{"formula": "AgCuIn4", "sg": "I422", "xc": "MACE-MPA-0 (machine-learned potential)", "lowest optical phonon at the zone centre (negative if imaginary) [cm⁻¹]": 50.49}
{"formula": "FeAs2", "sg": "Pnnm", "case": "(010) surface, 17.6 Å film", "xc": "GGA-PBEsol", "remark": "doubtful", "work function [eV]": 5.04}
{"formula": "ordered In0.5Ga0.5Se", "sg": "P4/mmm", "xc": "MS2", "density of states within about 0.4 eV of the Fermi level [states/eV per atom]": 0.379}
{"formula": "InGa3Al2P6", "sg": "P1", "case": "neutral Al monovacancy (site 2 of 2), calculated in a cell of 24 atoms", "xc": "GGA-PBE", "remark": "doubtful", "net spin moment of the cell [μB]": 0.115, "largest spin moment on one atom [μB]": 0.033}
{"formula": "ZrPtS2Se2", "case": "2D sheet", "xc": "WC", "remark": "doubtful", "ionization energy [eV]": 5.83}
{"formula": "Li2CuO2", "sg": "Immm", "case": "(010) slab, slab thickness = 5.5 Å", "xc": "GGA-PBE", "work function [eV]": 3.13}
{"formula": "NiO", "sg": "R-3m", "case": "neutral O monovacancy, calculated in a cell of 28 atoms", "xc": "GGA-PBE", "largest spin moment on one atom [μB]": 1.351}
{"formula": "AlAs", "sg": "Cmc21", "xc": "GFN1-xTB (tight binding)", "volume [Å³ per atom]": 21.7, "measured": "AlAs (F-43m): volume = 22.67 Å³/atom (diffraction)"}